{"formula": "BaFe2P2", "sg": "I4/mmm", "xc": "PW91", "N(E) within ~0.2 eV of EF [states/eV per atom]": 0.503}
{"formula": "CdGeAs4O2", "sg": "P-6m2", "xc": "MACE-MPA-0 (machine-learned potential)", "remark": "doubtful: it relaxed to a cell whose proportions differ from the given one's by over 8%", "formation energy per atom [eV/atom]": -0.02}
{"formula": "Zn3SeTe2", "sg": "Imm2", "xc": "PBEsol", "K0 [GPa]": 55}
{"formula": "Hf2GeO6", "sg": "P-3m1", "xc": "PBE", "directional harmonic mean hole mass ⟨1/mh*⟩⁻¹ [mₑ]": 1.001}
{"formula": "ordered Zr0.5Hf0.5GeSi", "sg": "C2", "case": "fixed ZrTiGe2Si2 cell", "xc": "PBE", "N(E) within ~0.2 eV of EF [states/eV per atom]": 0.306}
{"formula": "phoenicochroite (CrPb2O5)", "case": "+0.8% [100] uniaxial strain", "xc": "LDA", "mean atomic volume [A^3/atom]": 15.2, "lab value": "unstrained CrPb2O5 (C2/m): volume = 16.03 Å³/atom (diffraction)"}
{"formula": "MoSO4", "sg": "Cmmm", "xc": "PET-OMat-S (machine-learned potential)", "remark": "doubtful: it relaxed to a cell whose proportions differ from the given one's by over 8%", "mean atomic volume [A^3/atom]": 11.0}
{"formula": "ordered GaAs0.4Sb0.6", "sg": "R3m", "case": "+1.5% [0001] uniaxial strain", "xc": "r2SCAN+D3(BJ)", "mean atomic volume [A^3/atom]": 26.3}
{"formula": "PbSnF2I2", "sg": "P4mm", "xc": "LDA", "mean atomic volume [A^3/atom]": 24.2}
{"formula": "SiWO5", "sg": "Pm", "case": "biaxially strained by +0.5% in the (001) plane", "xc": "rev-vdW-DF2", "strain energy [meV atom⁻¹]": 0.193, "average of the two in-plane principal stresses (tension taken as positive) [GPa]": 0.540}
{"formula": "InI", "sg": "Pm-3m", "xc": "PBE", "theoretical band gap [eV]": 1.02}
{"formula": "CrSBr", "sg": "Pmmn", "xc": "B3LYP", "total magnetic moment per atom [μ_B/atom]": 1.00, "lab value": "saturation moment per atom = 0.9167 μB (orthorhombic layered van der Waals, single crystal, in a saturating field, magnetization)"}
{"formula": "ordered Sn0.5Si2.5Ge2C", "sg": "Cm", "case": "uniaxially strained by +2.4% along [100], zero transverse strain", "xc": "SCAN", "theoretical band gap [eV]": 0.00}
{"formula": "ordered Zr0.5Ti0.5O2", "sg": "Pmn2_1", "xc": "r2SCAN", "remark": "doubtful: it includes the strain energy of another functional's geometry", "formation energy per atom [eV/atom]": -3.50, "lab value": "ZrTiO4 (Pbcn): formation enthalpy = -2024.1 kJ/mol (298 K)"}
{"formula": "Sr2SeSO2", "sg": "R3m", "xc": "SevenNet-0 (machine-learned potential)", "mean atomic volume [A^3/atom]": 23.0}
{"formula": "FeCoNi", "sg": "Imm2", "xc": "EAM (force field)", "polycrystalline shear modulus in the Voigt-Reuss-Hill approximation [GPa]": 53.83, "E_Hill [GPa]": 144.8, "lab value": "FeCoNi (alloy, Fm-3m): shear modulus = 65 GPa (isotropic average from single-crystal sound velocities), Young's modulus = 174 GPa (isotropic average from single-crystal sound velocities)"}